Calculated properties

According to B3LYP, SiO2 (I4_1/amd, No. 141) has a calculated E_gap of 8.27 eV. In the lab, SiO2 (α-quartz, P3121) shows a band gap of 8.9 eV.
According to PBE0@PBE, LiPNF (R3m, No. 160) has a calculated E_gap of 3.12 eV.
According to PBEsol, gamma-Si3N4 has a calculated E_gap of 3.29 eV. Experiment gives Si3N4 (Fd-3m) a band gap of 4.8 eV (c (cubic)).
According to HSE06, PbSc2SnO6 (P4/mmm, No. 123) has a calculated E_gap of 0.00 eV.
According to HSE06@PBE, BN (P-6m2, No. 187) (+3% uniaxial deformation along [11-20], cell otherwise fixed) has a calculated E_gap of 5.54 eV. As measured, unstrained BN (P-6m2) has an optical gap of 6.04 eV (deep-UV cryogenic micro-photoluminescence of the exciton).
According to PBE+D3(BJ), ordered Cd0.5Zn0.5S (P3m1, No. 156) has a calculated E_gap of 1.24 eV.
At the HSE06@PBE level, ordered WS1.5Se0.5 (P3m1, No. 156) shows a calculated E_gap of 1.27 eV.
At the r²SCAN+rVV10 level, a free-standing 2D crystal of GeSe (+0.75% in-plane biaxial strain) shows a calculated E_gap of 0.69 eV.
At the GW (G0W0 from PBE) level, CuAu-ordered In0.5Al0.5As (P-4m2, No. 115) shows a calculated E_gap of 1.36 eV.
At the LDA level, Ti8C5 (R-3m, No. 166) (-2.25% biaxial strain parallel to (0001), zero out-of-plane strain) shows a calculated E_gap of 0.00 eV.
According to HSE06, CeOS (F-43m) has a calculated E_gap of 2.33 eV.
At the PBE level, rhombohedral Ba2BiTaO6 ((0001)-plane biaxial strain: +2%) shows a calculated E_gap of 2.54 eV. In the lab, Ba2BiTaO6 (R-3) shows a band gap of 3.2 eV (film, 40 nm, optical absorption).